First-principles data

cesium lutetium titanium oxide (CsLuTi2O6) in Amm2, at 6 GPa by r2SCAN => mean atomic volume 12.1 Å3/atom
CsCl-type nickel monoaluminide by AM05 => mean atomic volume 11.8 Å3/atom [expt.: volume 11.96 Å³/atom (diffraction)]
Sn2GeSe6 in P-31m, +2.4% biaxial strain in the (0001) plane by r²SCAN+D3(BJ) => mean atomic volume 25.9 Å3/atom
Hf5TaC4 in P-3m1 by MACE-MPA-0 (machine-learned potential) => mean atomic volume 14.8 Å3/atom
Ca3AsP in Pm-3m by PBEsol => mean atomic volume 30.6 Å3/atom
GeZr2O6 in I4/mmm by PBE => mean atomic volume 10.7 Å3/atom
AgAlO2 in P63/mmc by PBE+D3(BJ) => mean atomic volume 11.2 Å3/atom [expt.: volume 11.09 Å³/atom (diffraction)]
MnFeCo in I4mm by PBEsol (remark: doubtful) => mean atomic volume 10.2 Å3/atom
ScVMnOs intermetallic in F-43m by SevenNet-0 (machine-learned potential) => mean atomic volume 14.8 Å3/atom
Ge7Si5 in P3m1, +1.5% biaxial strain in the (10-10) plane by Tersoff (force field) => mean atomic volume 22.0 Å3/atom
Mg14AgSb in P-6m2, -1% uniaxial strain along [0001] by SevenNet-l3i5 (machine-learned potential) => mean atomic volume 22.3 Å3/atom
osbornite (titanium(III) nitride) by r2SCAN => mean atomic volume 9.5 Å3/atom [expt.: volume 9.51 Å³/atom (diffraction)]
rock-salt YAs in Fm-3m by PBEsol => mean atomic volume 23.7 Å3/atom [expt.: volume 24.21 Å³/atom (diffraction)]
tin titanium sulfide (SnTiS4) in P-3m1 by PBE+D3(BJ) => mean atomic volume 20.4 Å3/atom
palladium platinum telluride (PdPtTe2) in P-3m1, at 4 GPa by revPBE => mean atomic volume 22.2 Å3/atom
TiGeSi2N4O2 in P1 by PET-OMAD-S (machine-learned potential) => mean atomic volume 13.5 Å3/atom
Ga4P3Sb in Amm2 by PET-OMAD-S (machine-learned potential) => mean atomic volume 22.0 Å3/atom
Li2O in Pn-3m by PET-OMat-S (machine-learned potential) => mean atomic volume 12.2 Å3/atom [expt.: Li2O (Fm-3m): volume 8.22 Å³/atom (diffraction)]
potassium zinc mercury chloride (K4ZnHgCl8) in Pm by SevenNet-l3i5 (machine-learned potential) => mean atomic volume 32.4 Å3/atom
InCN2 in P6_3/mmc by PBEsol => mean atomic volume 14.2 Å3/atom
ZrPtSe4 in P2/m, +1.5% uniaxial strain along [100] by LDA => mean atomic volume 21.7 Å3/atom
palladium platinum nickel silicide (PdPtNi2Si4) in Pm by PBEsol => mean atomic volume 13.4 Å3/atom
titanium platinum selenide (Ti2Pt3Se10) in P-3m1, +2.4% biaxial strain in the (0001) plane by PBE+D3(BJ) => mean atomic volume 21.0 Å3/atom
zinc-blende BP in F-43m, -1.5% uniaxial strain along [111] by PBE => mean atomic volume 11.6 Å3/atom [expt.: unstrained BP (F-43m): volume 11.77 Å³/atom (diffraction)]